Simulation summary

compound & symmetry & case & experiment & functional & volume per atom [Å³/atom] \\
\hline
V5PtC2 & Immm & - & - & BEEF-vdW & 11.6 \\
MoLi$_{2}$NaO$_{4}$ & I-42m, tetragonal & - & - & DFT (PBEsol) & 11.6 \\
N & P42/mnm & - & - & SCAN+rVV10 & 18.1 \\
Al$_{3}$Ga$_{4}$As$_{7}$ & R3, rhombohedral & under an applied pressure of 4 GPa & - & r2SCAN meta-GGA & 21.7 \\
NaLiTa2O6 & R3 & R3 order with 46% unlike pairs & - & DFT (PBEsol) & 12.0 \\
SnCd$_{3}$Pb$_{2}$S$_{6}$ & P3m1, trigonal & - & - & M06-SX & 23.1 \\
SnAu$_{2}$BaSeS$_{3}$ & P1, triclinic & - & - & SevenNet-0 (machine-learned potential) & 28.2 \\
AgSbF$_{4}$ & P4/mmm, tetragonal & - & - & DFT-LDA & 13.7 \\
PtTa$_{3}$ & Cmmm, orthorhombic & under an applied pressure of 8 GPa & - & DFT (PBEsol) & 16.4 \\
Sn$_{2}$TiS$_{4}$Se$_{2}$ & C2/m, monoclinic & - & - & rev-vdW-DF2 & 22.9 \\
C$_{4}$H$_{10}$N$_{4}$O$_{2}$ & P-1, triclinic & under an applied pressure of 4 GPa & C4H10N4O2 (P-1) at ambient pressure: volume = 8.77 Å³/atom (295 K, diffraction) & HSE06+D3 & 7.1 \\
Ga$_{2}$TeSe & P-3m1, trigonal & under an applied pressure of 8 GPa & - & DFT-LDA & 22.5 \\